Compound, Symmetry, Case, experiment, Theory, Remark, Result
MoVF₆Cl₂, Fm-3m, -, -, GGA-PBE, not the ground state, N(E) within ~0.2 eV of EF 1.123 states/eV per atom; spin polarization near the Fermi level 98.85 %; highest spin magnetic moment among all atomic sites 2.196 μ_B
hcp copper, P6₃/mmc, -, "Cu (Fm-3m): shear modulus 46 GPa (298 K, annealed), Young's modulus 120 GPa (hard drawn)", GGA-PBEsol, -, N(E) within ~0.2 eV of EF 0.323 states/eV per atom; Voigt–Reuss–Hill shear modulus 57.89 GPa; Young's modulus (Voigt–Reuss–Hill average) 155.5 GPa; elastic stiffness c11 257.2 GPa; elastic stiffness c12 144.8 GPa; elastic stiffness c13 98.40 GPa
Ni4FeRu3, R-3m, at 7.5 GPa, -, LAK, -, N(E) within ~0.2 eV of EF 0.849 states/eV per atom; spin polarization near the Fermi level -2.11 %; highest spin magnetic moment among all atomic sites 3.127 μ_B
ordered Sn₀.₃₇₅Ge₀.₃₇₅Si₀.₂₅, P3m1, -, -, GGA-PBEsol, -, N(E) within ~0.2 eV of EF 0.078 states/eV per atom; Voigt–Reuss–Hill shear modulus 35.47 GPa; Young's modulus (Voigt–Reuss–Hill average) 88.64 GPa; elastic stiffness c11 108.8 GPa; elastic stiffness c12 37.93 GPa; elastic stiffness c13 27.10 GPa
ScGe2GaTe5, P3m1, on the lattice of ScGe2SbTe5, -, rev-vdW-DF2, -, N(E) within ~0.2 eV of EF 0.398 states/eV per atom
FeZnO2, P4mm, -, -, LDA, doubtful, N(E) within ~0.2 eV of EF 0.528 states/eV per atom; mean Fermi speed 3.504 10⁵ m/s; spin polarization near the Fermi level -61.76 %; highest spin magnetic moment among all atomic sites 2.285 μ_B
hcp lithium metal, -, -2% axial strain in the [11-20] direction, -, AM05, -, N(E) within ~0.2 eV of EF 0.489 states/eV per atom; mean Fermi speed 7.651 10⁵ m/s
BaPtSi₃, I4mm, "under uniaxial strain of -1.5% in the [001] direction, other dimensions fixed", -, PW91, -, N(E) within ~0.2 eV of EF 0.341 states/eV per atom
LiYAgP₂, Pmmm, -, -, r²SCAN, -, N(E) within ~0.2 eV of EF 0.338 states/eV per atom
NbV, Pm-3m, -, -, rVV10, -, N(E) within ~0.2 eV of EF 1.878 states/eV per atom; mean Fermi speed 4.004 10⁵ m/s
BaGe (barium monogermanide), Cmcm, -, -, r²SCAN, -, N(E) within ~0.2 eV of EF 0.253 states/eV per atom
Pb₃Si₅, Amm2, under +3.6% shear between [001] and [010], -, AM05, -, N(E) within ~0.2 eV of EF 0.287 states/eV per atom; elastic strain energy 2.192 meV per atom; τ_shear 0.736 GPa
RuIr, P-6m2, -, -, rev-vdW-DF2, -, N(E) within ~0.2 eV of EF 0.906 states/eV per atom; mean Fermi speed 5.441 10⁵ m/s
MoTe₂ (molybdenum ditelluride), -, "atomically thin sheet, both in-plane lattice constants changed by +1.5%", -, GGA-PBE, -, "N(E) within ~0.2 eV of EF 0.233 states/eV per atom; elastic strain energy 5.473 meV per atom; average in-plane stress σ2D (+ tensile, − compressive) 1.542 N/m"
VW, Cmmm, -, -, PW91, -, N(E) within ~0.2 eV of EF 0.905 states/eV per atom; mean Fermi speed 4.928 10⁵ m/s
AuFe, R-3m, with the lattice vectors of NiFe, "AuFe (P4/mmm): ordered moment 2.5 μB (film, for Fe)", SCAN, -, N(E) within ~0.2 eV of EF 0.605 states/eV per atom; mean Fermi speed 5.586 10⁵ m/s; spin polarization near the Fermi level -63.90 %; highest spin magnetic moment among all atomic sites 2.598 μ_B
CuSn₄, Ccce, "biaxial ε∥ = -2%, (001) plane", -, LDA, doubtful, N(E) within ~0.2 eV of EF 0.408 states/eV per atom
Mo3Al5, Pmmm, on the lattice of Ti3Al5, -, GGA-PBEsol, -, N(E) within ~0.2 eV of EF 0.889 states/eV per atom
InAs (indium arsenide), P4/mmm, with the lattice vectors of InSb, -, GGA-PBEsol, -, N(E) within ~0.2 eV of EF 0.547 states/eV per atom
Cu₃Ag₃Sn₂, P4mm, "biaxial ε∥ = -4.5%, (001) plane", -, r²SCAN, -, N(E) within ~0.2 eV of EF 0.254 states/eV per atom; mean in-plane stress (negative in compression) -2.211 GPa
TaMoS₃Se, P3m1, -, -, optB88-vdW, -, N(E) within ~0.2 eV of EF 0.425 states/eV per atom
PtCoOSe, R3m, -, -, r²SCAN, doubtful, N(E) within ~0.2 eV of EF 0.292 states/eV per atom
SnAs₂P₂I₂, R3m, -, -, PBE+D3(BJ), doubtful, N(E) within ~0.2 eV of EF 0.200 states/eV per atom
GaSb₂P₃, I-4m2, -, -, GGA-PBE, -, N(E) within ~0.2 eV of EF 0.273 states/eV per atom
ordered ReS₀.₅Se₁.₅, -, atomically thin sheet, -, rSCAN, -, N(E) within ~0.2 eV of EF 0.228 states/eV per atom
FeCoNi₂B₄, Pm, -, -, RPBE, -, N(E) within ~0.2 eV of EF 0.441 states/eV per atom
BaYO₃, Imma, -, -, AM05, -, N(E) within ~0.2 eV of EF 1.358 states/eV per atom; Voigt–Reuss–Hill shear modulus 39.81 GPa; Young's modulus (Voigt–Reuss–Hill average) 105.2 GPa; νH 0.321; longitudinal wave velocity of the polycrystalline aggregate 5.260 km/s; polycrystalline shear wave velocity 2.698 km/s
Ni₂InBi, P4mm, at 4 gigapascals, -, GGA-PBEsol, -, N(E) within ~0.2 eV of EF 0.414 states/eV per atom; mean Fermi speed 5.362 10⁵ m/s
Co2NiSi6, Immm, -, -, r²SCAN, -, N(E) within ~0.2 eV of EF 0.228 states/eV per atom
rutile tungsten dioxide, P4₂/mnm, "ε_biax = +2.4% in the (001) plane, all other strains zero", -, GGA-PBE, doubtful, N(E) within ~0.2 eV of EF 0.248 states/eV per atom
ordered FeS₀.₅Se₀.₅, P4/nmm, "biaxial ε∥ = -1.5%, (001) plane", -, rev-vdW-DF2, doubtful, N(E) within ~0.2 eV of EF 0.673 states/eV per atom; elastic strain energy 5.113 meV per atom; mean in-plane stress (negative in compression) -2.924 GPa
Hf₂Mo₂CN, Cmmm, with the lattice vectors of Ti₂Mo₂CN, -, GGA-PBEsol, -, N(E) within ~0.2 eV of EF 0.586 states/eV per atom